DFT results

Ca2Cu6As5 in I4/mmm by DFT-r2SCAN => magnetic moment per atom 0.0 μ_B/atom
Li2W2O7 in P-1 by r²SCAN+U => magnetic moment per atom 0.0 μ_B/atom
Mn₃O₄ in I4₁/amd by r²SCAN+U => magnetic moment per atom 0.0 μ_B/atom [measured: saturation moment per atom = 0.2643 μB (spinel, single crystal, magnetometry)]
delafossite AgInO₂ in R3̄m by DFT-r2SCAN => magnetic moment per atom 0.0 μ_B/atom
TlDyS₂ in R3̄m by r²SCAN+rVV10 (remark: 4f moments left out) => magnetic moment per atom 0.0 μ_B/atom
Mn₃Ni₉Ga₄ in P4/mmm by DFT-r2SCAN => magnetic moment per atom 1.0 μ_B/atom
Pr2Co3RuSi4 in P-4m2 by DFT-r2SCAN (remark: 4f moments left out; the magnetic order is undecided) => magnetic moment per atom 0.0 μ_B/atom
AgIn₅S₈ in F4̄3m by DFT-r2SCAN => magnetic moment per atom 0.0 μ_B/atom
Rb₂Mg₃H₈ in R3̄m by DFT-r2SCAN => magnetic moment per atom 0.0 μ_B/atom
Mg3BN3 in P4/mmm by DFT-r2SCAN => magnetic moment per atom 0.0 μ_B/atom
NaSrYH6 in P3 by DFT-r2SCAN => magnetic moment per atom 0.0 μ_B/atom
Co₂Sc₂O₃Se₂ in Immm by DFT-r2SCAN (remark: the magnetic order is undecided) => magnetic moment per atom 0.7 μ_B/atom
Mg₂VO₄ in I4₁/amd by r²SCAN+U (remark: the magnetic order is undecided) => magnetic moment per atom 0.1 μ_B/atom
Sr₂AuIn₅ in Cmcm by DFT-r2SCAN => magnetic moment per atom 0.0 μ_B/atom
Ti₂ReAl₃ in P6₃/mmc by DFT-r2SCAN => magnetic moment per atom 0.0 μ_B/atom
Hf₃Bi₂Sb in Cmcm by optB86b-vdW => magnetic moment per atom 0.0 μ_B/atom
CsCl-type RuAl by DFT-r2SCAN => magnetic moment per atom 0.0 μ_B/atom
Ca₃V₂O₇ in P2₁ by r²SCAN+U (remark: the magnetic order is undecided) => magnetic moment per atom 0.2 μ_B/atom
Cu₂MgSnTe₄ in I4̄2m by optB86b-vdW => magnetic moment per atom 0.0 μ_B/atom
BiSc₄Te₃ in I4/mmm by r²SCAN+rVV10 => magnetic moment per atom 0.0 μ_B/atom
Sr₂MnSnO₆ in Fm3̄m by r²SCAN+U => magnetic moment per atom 0.0 μ_B/atom
CaCN₂ in R3̄m by DFT-r2SCAN => magnetic moment per atom 0.0 μ_B/atom
MgMnTe₂ in P4̄m2 by r²SCAN+rVV10 => magnetic moment per atom 0.0 μ_B/atom
Gd₃RuO₇ in Cmc2₁ by DFT-r2SCAN (remark: the magnetic order is undecided) => magnetic moment per atom 0.6 μ_B/atom